First-principles data

Within LDA, Sb substituting for Ti in C15 TiCo2 (Fd-3m) (1 in 16) (remark: doubtful) is found to have a net spin moment of the cell of 0.005 μB and a largest spin moment on one atom of 0.000 μB.

Within rVV10, PtVS2Se2 (#12) is found to have a volume of 20.1 Å³ per atom.

As measured, Cu3Pt (Pm-3m) has a formation enthalpy of -43.19 kJ/mol (powder, direct synthesis calorimetry). Within MACE-MPA-0 (machine-learned potential), Cu3Pt (#139) is found to have a formation energy of -0.13 eV per atom.

a (0001)-oriented YMg2As2 surface (#164) (13.7 Å thin film) was studied in r²SCAN, where its work function equals 2.09 eV.

Within HSE06, a substitutional antimony impurity at the sulfur site (site 3 of 7) in a sheet of ordered WS1.4Se0.6 (on 1 of 14 sublattice sites) is found to have an ionization potential of 5.63 eV.

AlTa4S8 (#216) was studied in vdW-DF3-opt1, where its density of states within about 0.4 eV of the Fermi level equals 0.436 states/eV per atom.

Within PBEsol, the (100) surface of KMnTe2 (I-4m2) (10.7 Å film) is found to have a density of states within about 0.2 eV of the Fermi level of 0.405 states/eV per atom, a spin polarisation near the Fermi level of 60.26 % and a largest spin moment on one atom of 3.885 μB.

a (11-20)-oriented Al2NiSr surface (#160) (4.2 Å thin film) was studied in PBEsol, where its work function equals 3.70 eV.

Within HSE06, a (100)-oriented CoCuLaP2 surface (#119) (3.9 Å thin film) (remark: doubtful: it includes the strain energy of another functional's geometry) is found to have a surface energy of 1.06 J/m².

Within r²SCAN, a neutral antimony-on-indium antisite (next to 1 As and 3 N) in In4NAs2Sb (#160) (supercell of 32 atoms) is found to have a density of states within about 0.4 eV of the Fermi level of 0.140 states/eV per atom.

Within PBEsol, BiRh9P5 (#1) (mid pair) is found to have a shortest distance between the two Bi atoms of 3.768 Å.

Within r2SCAN+rVV10, a (11-20)-oriented VNbTa2N4 surface (#187) (7.2 Å thin film) (remark: doubtful) is found to have a net magnetic moment of 0.05 μB per atom.

a (010)-oriented ordered In0.2Ga0.4Al0.4P surface (#8) (7.8 Å thin film) was studied in HSE06, where its mean distance to the nearest neighbour equals 2.354 Å, its distance between the film's outermost nuclei equals 6.530 Å and its shortest distance between two atoms equals 2.318 Å.

a (10-10)-oriented Cd6S2Se3Te surface (#157) (6.4 Å thin film) was studied in LDA (remark: doubtful: it includes the strain energy of another functional's geometry), where its surface energy equals 0.50 J/m².

a (10-10)-oriented In3NiPt2La3 surface (#189) (13.1 Å thin film) was studied in r2SCAN+rVV10, where its density of states within about 0.2 eV of the Fermi level equals 0.780 states/eV per atom.

Within LDA, a (10-11)-oriented Mo3Nb2 surface (#166) (11.2 Å thin film) is found to have a density of states within about 0.2 eV of the Fermi level of 0.851 states/eV per atom.

a (001)-oriented Ni3CoFe surface (#63) (5.2 Å thin film) was studied in HSE06 (remark: doubtful: it includes the strain energy of another functional's geometry), where its surface energy equals 1.96 J/m².

Within r²SCAN, BaRhPt2Ga4 (R-3m) is found to have a density of states within about 0.2 eV of the Fermi level of 0.461 states/eV per atom.

Within PBEsol, a substitutional gallium impurity at the tin site (site 2 of 2) in ordered Sn0.25Si0.75 (#115) (on 1 of 6 sublattice sites) is found to have a substitution energy of -0.12 eV.

AgRuTi4 (#123) was studied in PBEsol, where its bulk modulus equals 147 GPa.

a (010)-oriented ordered In0.5Ga0.5P surface (#8) (10.0 Å thin film) was studied in HSE06, where its electron affinity equals 3.99 eV.

A neutral W vacancy (site 3 of 3) in Ta2W3S9Se (R3m) (45-atom cell) was studied in r2SCAN+rVV10, where its mean outward shift of the defect site's first shell of neighbours equals 0.045 Å and its largest shift of a host atom equals 0.353 Å.

Zn2AgLa (#62) was studied in BLYP, where its density of states within about 0.4 eV of the Fermi level equals 0.705 states/eV per atom.

Within r2SCAN+rVV10, a substitutional cobalt impurity at the platinum site in Ni3PtGeSi3 (#146) (on 1 of 4 sublattice sites) is found to have a density of states within about 0.4 eV of the Fermi level of 0.352 states/eV per atom.

A 2D form of GdTe3 (#63) (2L) was studied in rVV10+SOC, where its net magnetic moment equals 1.73 μB per atom.

a (010)-oriented La6PSb5 surface (#12) (20.3 Å thin film) was studied in LDA, where its work function equals 3.96 eV.

Within PET-OMat-S (machine-learned potential), a (010)-oriented Nb2Cu3O8 surface (#2) (4.8 Å thin film) (remark: not the ground state) is found to have a surface energy of 1.05 J/m².

A neutral vacant ruthenium site (site 2 of 3) in Ru3Mn3V2 (#160) (supercell of 32 atoms) was studied in PBEsol (remark: doubtful), where its density of states within about 0.4 eV of the Fermi level equals 0.924 states/eV per atom, its spin polarisation near the Fermi level equals 47.22 %, its net spin moment of the cell equals 25.1 μB and its largest spin moment on one atom equals 3.027 μB.

A neutral hafnium interstitial in In2PdHf (#123) (pure-element reservoirs, 32-atom supercell) was studied in WC (remark: doubtful: it includes the strain energy of another functional's geometry), where its formation energy equals 3.89 eV.

Within HSE06, a substitutional germanium impurity at the antimony site in CuPt6Sb (#225) (on 1 of 4 sublattice sites) is found to have a substitution energy of -0.22 eV.

Within mTASK, a neutral vacant gallium site in AlGaIrCa (#160) (supercell of 52 atoms) is found to have a density of states within about 0.4 eV of the Fermi level of 0.342 states/eV per atom.

Ag2PbMnCl6 (R-3) was studied in HISS, where its shear modulus (Hill average) equals 9.49 GPa, its Young's modulus (Hill average) equals 26.05 GPa, its elastic constant C11 equals 53.27 GPa, its elastic constant C12 equals 30.83 GPa, its elastic constant C13 equals 26.60 GPa and its elastic constant C33 equals 38.84 GPa.